Calculated properties

compound, symmetry, case, functional, remark, largest on-site spin moment [μB], experimental value
CoNi2TeO6, R3, -, DFT (PBE), -, 2.486, -
MnNiCl2I2, Cm, "sheet, 1 layer", rev-vdW-DF2, -, 4.347, -
TiMo3CN3, P3m1, -, HSEsol, -, 0.418, -
LiCrSSe(11-20) surface, R3m, thickness t = 5.4 Å, AM05, -, 2.804, -
MnFeGa2F10, C2/m, -, r2SCAN+rVV10, -, 4.121, -
Cd2Mn3Te5(11-20) surface, R3m, thickness t = 9.0 Å, DFT (PBE), not the ground state, 4.610, -
CrOCl, -, two-dimensional (2D) nanosheet, r2SCAN meta-GGA, -, 2.873, -
Mg3NiO4, Pm-3m, -, HSE06 hybrid DFT, not the ground state; doubtful, 1.745, -
Ba2NaOsO6, Fm-3m, "Cs substituting for Ba, 1 in 8", r2SCAN meta-GGA, -, 0.327, -
H2NiO2, P-3m1, "two-dimensional (2D) nanosheet, 1L", rev-vdW-DF2, -, 1.581, -
CuCrS2, R3m, -, HSEsol, -, 3.067, "ordered moment 2.37 μB (for Cr, by neutron diffraction)"
VTeSe, -, two-dimensional (2D) nanosheet, HSE06 hybrid DFT, -, 1.234, -
CrF2, P21/c, -1.2% biaxial strain in the (100) plane, WC, -, 3.017, "unstrained CrF2 (monoclinic distorted rutile, P21/c): ordered moment 3.6 μB (for Cr, neutron powder diffraction)"
CdCl2-type CoCl2, R-3m, "sheet, 4 layers", vdW-DF-cx, -, 2.459, -
ReNCl4, I4, "Cl_N^×, 24-atom host supercell", r2SCAN+rVV10, -, 0.763, -
Ni, Im-3m, -, DFT (PBE), -, 0.549, "Ni (Fm-3m): ordered moment 0.6 μB (for Ni, reduced to saturation at 0 K)"